Calculated properties

Hf3TiS3Se5, sheet / r2SCAN / lattice constant a: 3.684 Å / lattice constant b: 12.72 Å / height between the outermost atoms: 3.308 Å
Ba3In2O6 (space group I4/mmm) / r2SCAN / calculated widest gap near the Fermi level: 1.348 eV / calculated gap between filled and empty levels: 1.348 eV; vs measured: band gap 2.8 eV (tetragonal, powder)
cobalt iron silicide (Co2FeSi) (space group Fm-3m), sodium-for-cobalt substitution, 1 in 16 / OFR2 / density of states within about 0.4 eV of the Fermi level: 0.784 states/eV per atom / spin polarisation near the Fermi level: -59.01 % / net spin moment of the cell: 43.73 μB / largest spin moment on one atom: 2.921 μB
lithium scandium ruthenium oxide (LiSc2RuO6) (space group P21/c), neutral antisite lithium on the ruthenium sublattice, 40-atom cell / r2SCAN (remark: not the ground state) / mean outward shift of the defect site's first shell of neighbours: 0.117 Å / largest shift of a host atom: 0.325 Å
Ti2RhPtAg2Al2 (space group P-4m2) / HISS+SOC / calculated band gap: 0.00 eV
Sn2HgO2Cl2 (space group C2/m) / r2SCAN / mean electron mass: 0.60 m_e
YCr6Ge6 (space group P6/mmm), (10-11) surface, 7.7 Å film / r2SCAN (remark: doubtful) / mean distance to the nearest neighbour: 2.534 Å / distance between the film's outermost nuclei: 7.045 Å / shortest distance between two atoms: 2.485 Å
In6AlPAs6 (space group Imm2), silicon-for-arsenic substitution (site 3 of 3), 1 in 12 / HSE06 (remark: doubtful: it includes the strain energy of another functional's geometry) / substitution energy: 2.03 eV
α-cristobalite silica(001) surface, 7.0 Å film / r2SCAN / surface energy: 2.22 J/m2; vs measured: SiO2 (phase not stated): mean surface energy 0.287 J/m² (surface free energy in vacuo)
Hg2Zn6S6TeSe (space group Pm) / HSE06 (remark: doubtful: it includes the strain energy of another functional's geometry) / energy of mixing from HgZn3S3Te and HgZn3S3Se in the R3m structure: 1.571 meV/atom
Cs2PbPdCl6 (space group Fm-3m), neutral O interstitial, 40-atom cell / SG4 / density of states within about 0.4 eV of the Fermi level: 0.345 states/eV per atom
Ba3Ag7In2 intermetallic (space group R-3m) / PET-OMat-S (machine-learned potential) / shear modulus (Hill average): 5.12 GPa / Young's modulus (Hill average): 14.59 GPa / Poisson's ratio (Hill average): 0.426 / longitudinal speed of sound in a polycrystal: 2.357 km/s / transverse speed of sound in a polycrystal: 0.844 km/s / elastic Debye temperature: 95.27 K